First-principles data

ZrAlScO5 [Amm2], at p = 6 GPa / DFT-LDA / mean electron effective mass: 1.79 m_e
ordered InP0.5As0.5 [P-4m2], uniaxial strain ∥ [001]: +2% / DFT (PBE) / energy relative to the unstrained cell: 1.760 meV/atom / uniaxial stress, positive in tension: 1.034 GPa
AlGa2SbAs2 [P3m1], uniaxial strain ∥ [11-20]: -1% / DFT (PBE) / volume: 25.7 Å³/atom
AlGaO3 [R-3] / PBE+D3(BJ) / volume: 9.4 Å³/atom
ScInN2 [P4/mmm] / DFT (PBEsol) / calculated band gap: 0.34 eV
MgGeN2 [P3m1] / r2SCAN meta-GGA / volume: 11.9 Å³/atom
AlTi2Y3O9 [P-3m1] / DFT (PBE) / density of states within about 0.4 eV of the Fermi level: 0.330 states/eV per atom / spin polarisation near the Fermi level: 15.61 % / largest spin moment on one atom: 0.313 μB
In2Cu3Ag [Amm2] / DFT (PBEsol) / longest distance from Ag to its first shell of neighbours: 3.247 Å
germanium monophosphide, 2D slab, under an in-plane biaxial strain of -1% / r2SCAN meta-GGA / calculated smallest direct gap: 2.176 eV
wurtzite ZnS [P63mc], -1.2% uniaxial strain along [11-20] / PET-OMAD-S (machine-learned potential) / volume: 19.1 Å³/atom; vs experiment: unstrained ZnS (P63mc): volume 19.81 Å³/atom (diffraction)
BiPdRhLi [F-43m] / DFT (PBEsol) / lattice constant a: 6.366 Å / density: 10.95 g/cm³ / mean distance to the nearest neighbour: 2.756 Å
Sc2LuAlO6 [P-6m2], at 1.5 GPa / LAK / mean electron effective mass: 0.63 m_e
MnSrCO2 [Pmmm], uniaxial strain ∥ [100]: +2% / DFT (PBEsol) / net magnetic moment: 0.00 μB/atom
Sc2YN3 [C2/m], C2/m-ordered, unlike-pair fraction 44% / DFT (PBE) / volume: 12.5 Å³/atom
Be12Ta [I4/mmm] / PET-OMat-S (machine-learned potential) / volume: 8.6 Å³/atom
Cd3B2Ge3C2 [P-6m2] / r2SCAN meta-GGA / density of states within about 0.2 eV of the Fermi level: 0.322 states/eV per atom
NbTiO4 [I-4m2] / DFT (PBEsol) / density of states within about 0.2 eV of the Fermi level: 0.602 states/eV per atom / spin polarisation near the Fermi level: 69.58 % / largest spin moment on one atom: 0.462 μB
YVO3 [Pm-3m] / r2SCAN meta-GGA (remark: not the ground state; doubtful) / formation energy: -3.01 eV/atom
SnSSe [Cc] / DFT (PBEsol) / volume: 29.0 Å³/atom
cubic LaAlO3 / PBE0@PBE / calculated smallest direct gap: 6.027 eV; vs experiment: LaAlO3 (perovskite, R-3c): band gap 5.6 eV
NiPt2Fe6Mn [P4mm] / PET-OMat-S (machine-learned potential) / bulk modulus: 164 GPa
zeta′-GaAg2 / r2SCAN meta-GGA / formation energy: -0.01 eV/atom
ordered Cu3Sn0.5Si0.25Ge0.25 [Fmm2] / DFT (PBE) / density of states within about 0.4 eV of the Fermi level: 0.261 states/eV per atom
ordered Hf0.25Zr0.5Ti0.25O2 [Cmmm], under biaxial strain of -2% in the (001) plane / PET-MAD-S 1.6 (machine-learned potential) / volume: 11.8 Å³/atom
pyrochlore Mn2Y2O7, uniaxial strain ∥ [001]: -1.5% / DFT (PBEsol) / mean electron effective mass: 1.11 m_e
manganese(IV) oxide [Pnnm] / PBE+D3(BJ) (remark: not the ground state) / net magnetic moment: 1.00 μB/atom
wurtzite InN [P63mc] / TPSS / volume: 16.0 Å³/atom; vs experiment: volume 15.39 Å³/atom (diffraction)
HfNbSi4 [Amm2] / LAK (remark: doubtful: it includes the strain energy of another functional's geometry) / formation energy: -0.35 eV/atom
Co3NiSi4 [P21], +4.5% biaxial strain in the (100) plane, other dimensions held / DFT (PBE) / energy relative to the unstrained cell: 57.13 meV/atom / mean in-plane stress, positive in tension: 16.26 GPa
AlHf3C2 [P63/mmc], in the unit cell of Ta3AlC2 / optB88-vdW / density of states within about 0.4 eV of the Fermi level: 0.278 states/eV per atom
Hf4Al2CN [P-3m1] / PET-OMat-S (machine-learned potential) / lowest optical phonon at the zone centre (negative if imaginary): 51.11 cm⁻¹
TaNb5N6 [C2/m] / DFT-LDA / calculated band gap: 0.00 eV